| Formula | Space group | Case | Method | Remark | Result | lab value |
|---|---|---|---|---|---|---|
| ordered CoGa0.8Al0.2 | P4/mmm | -1.5% [110] uniaxial strain | HSE12s+SOC | doubtful: the cells may be in different spin or electronic states, so their differences needn't come from the stated change | average DOS within approximately ±0.2 eV of the Fermi level 0.240 states/eV per atom | - |
| Al1 Pt3 | Pm-3m | (110)-plane biaxial strain: +1.6%, cell clamped out of plane | DFT-LDA | - | average DOS within approximately ±0.2 eV of the Fermi level 0.707 states/eV per atom; ⟨v_F⟩ 3.741 10⁵ m/s; E_strained − E_unstrained 13.76 meV per atom; mean in-plane stress σ_∥ (positive = tensile) 9.053 GPa | - |
| Au1 S2 V1 | R-3m | external pressure of 15 GPa | GGA-PBEsol | - | average DOS within approximately ±0.2 eV of the Fermi level 0.358 states/eV per atom; ⟨v_F⟩ 4.120 10⁵ m/s | - |
| Si1 Sn1 Te3 | P-31m | +1.5% biaxial strain parallel to (0001) | HSE | - | average DOS within approximately ±0.2 eV of the Fermi level 0.344 states/eV per atom | - |
| FeSi2 | Fm-3m | +3% shear strain between [110] and [001] | HSE | - | average DOS within approximately ±0.2 eV of the Fermi level 0.573 states/eV per atom; ⟨v_F⟩ 6.807 10⁵ m/s | - |
| Cu2 Mg3 Pt1 Y3 | P-62m | external pressure of 2 GPa | r²SCAN | - | average DOS within approximately ±0.2 eV of the Fermi level 0.941 states/eV per atom | - |
| Fe2 Hf1 In1 | P4/mmm | - | GGA-PBEsol | - | average DOS within approximately ±0.2 eV of the Fermi level 1.019 states/eV per atom; ⟨v_F⟩ 1.699 10⁵ m/s; degree of spin polarisation around E_F -78.03 %; max. atomic spin moment m_s 0.638 μB; MCA energy density (+ easy axis, − easy plane) 0.281 MJ/m³; local orbital moment on the most magnetic species 0.030 μB | - |
| C2 Hf1 V2 | Immm | lattice fixed to that of TiV2C2 | LAK | - | average DOS within approximately ±0.2 eV of the Fermi level 0.329 states/eV per atom | - |
| Sc4N | Cmce | - | WC | - | average DOS within approximately ±0.2 eV of the Fermi level 1.878 states/eV per atom | - |
| Co1 Ni5 | P-62m | +2% biaxial strain parallel to (0001) | GGA-PBEsol | - | average DOS within approximately ±0.2 eV of the Fermi level 1.573 states/eV per atom; degree of spin polarisation around E_F -79.64 %; max. atomic spin moment m_s 1.806 μB; E_strained − E_unstrained 10.51 meV per atom; mean in-plane stress σ_∥ (positive = tensile) 7.896 GPa | - |
| Au3 Ni4 Si1 | P4/mmm | external pressure of 9 GPa | r²SCAN | doubtful: the average over energy may be far from the value at the Fermi level itself, and can even change the other way | average DOS within approximately ±0.2 eV of the Fermi level 0.797 states/eV per atom | - |
| Pb1 Pt2 Y1 | P63/mmc | - | GGA-PBEsol | - | average DOS within approximately ±0.2 eV of the Fermi level 0.491 states/eV per atom | - |
| Ti7Co | Pm-3 | - | GGA-PBEsol | - | average DOS within approximately ±0.2 eV of the Fermi level 1.770 states/eV per atom | - |
| As2 Sc3 Te1 | P-3m1 | - | HSE12s | - | average DOS within approximately ±0.2 eV of the Fermi level 0.231 states/eV per atom | - |
| ditantalum silicide | I4/mcm | - | OFR2 | - | average DOS within approximately ±0.2 eV of the Fermi level 0.544 states/eV per atom | - |
| Ge2 Mn2 Yb1 | I4/mmm | (001)-plane biaxial strain: +1.6%, cell clamped out of plane | LDA+SOC | not the ground state; 4f moments left out | average DOS within approximately ±0.2 eV of the Fermi level 0.810 states/eV per atom; max. atomic spin moment m_s 2.420 μB; largest magnitude of the atomic orbital moment μ_L 0.022 μB | unstrained Ge2 Mn2 Yb1 (I4/mmm): ordered moment 3.03 μB (powder, for Mn, 10 K, neutron diffraction) |